Computed values

At the r²SCAN level, Ca2In2O5 (Pnma) shows a mean atomic volume of 14.2 Å^3/atom.
At the r2SCAN+rVV10 level, Cu2SnBi6 (R-3m) shows a mean atomic volume of 30.0 Å^3/atom.
According to r2SCAN+U, CuZnTa2O7 (Pc) has a mean atomic volume of 11.3 Å^3/atom.
At the r²SCAN level, Sr2BiO4 (Pbam) shows a mean atomic volume of 16.2 Å^3/atom.
In experiments on TlInS2 (P63/mmc), the volume is 23.43 Å³/atom (diffraction). At the r²SCAN level, thallium indium disulfide-III shows a mean atomic volume of 24.2 Å^3/atom.
According to r²SCAN, CsGaSb4 (Pnma) has a mean atomic volume of 36.4 Å^3/atom.
As measured, HfO2 (P21/c) has a volume of 11.53 Å³/atom (diffraction). At the HSE level, ferroelectric orthorhombic hafnium dioxide shows a mean atomic volume of 11.1 Å^3/atom.
At the r²SCAN level, Li2PdAg2 (R-3m) shows a mean atomic volume of 15.4 Å^3/atom.
When ZrSiO4 (I41/amd) is measured, the volume is 10.90 Å³/atom (diffraction). At the GGA-PBEsol level, zirconium orthosilicate (I4_1/amd) shows a mean atomic volume of 10.9 Å^3/atom.
At the r²SCAN level, Bi2SeS2 (R3m) shows a mean atomic volume of 28.2 Å^3/atom.
At the r²SCAN level, TaW3B4 (Imm2) shows a mean atomic volume of 10.5 Å^3/atom.
At the r²SCAN level, Sc15Sb17S48 (P1) shows a mean atomic volume of 23.0 Å^3/atom.
At the r2SCAN+U level, LaFeF6 (R-3) shows a mean atomic volume of 11.9 Å^3/atom.
Measurements on PbGeO3 (P2/c) find a volume of 15.95 Å³/atom (diffraction). At the r2SCAN+rVV10 level, PbGeO3 (R-3) shows a mean atomic volume of 15.0 Å^3/atom.
At the r2SCAN+D4 level, Hf2Zr2C3Cl2 (P-3m1) shows a mean atomic volume of 15.7 Å^3/atom.
According to r²SCAN, TiCuAu3 (Cm) has a mean atomic volume of 15.9 Å^3/atom.
In the lab, ZrN (Fm-3m) shows a volume of 11.99 Å³/atom (diffraction). At the r²SCAN level, rock-salt zirconium mononitride (Fm-3m) shows a mean atomic volume of 12.1 Å^3/atom.
At the r2SCAN+rVV10 level, erbium(III) chloride (Fddd) shows a mean atomic volume of 29.6 Å^3/atom.
When Al2SiO5 (P-1) is measured, the volume is 9.13 Å³/atom (diffraction). At the r²SCAN level, Al2SiO5 (Imm2) shows a mean atomic volume of 9.2 Å^3/atom.
At the r²SCAN level, Sc2InP (P6_3/mmc) shows a mean atomic volume of 22.1 Å^3/atom.
At the r2SCAN+rVV10 level, BiSnTe3 (R-3) shows a mean atomic volume of 35.8 Å^3/atom.
At the r2SCAN+rVV10 level, (NO)(PF5)(PF6) (P1) shows a mean atomic volume of 12.8 Å^3/atom.
According to r²SCAN, MgSiN2 (Pmc21) has a mean atomic volume of 10.6 Å^3/atom.
According to r²SCAN, NaMnB4 (Pbam) has a mean atomic volume of 9.3 Å^3/atom.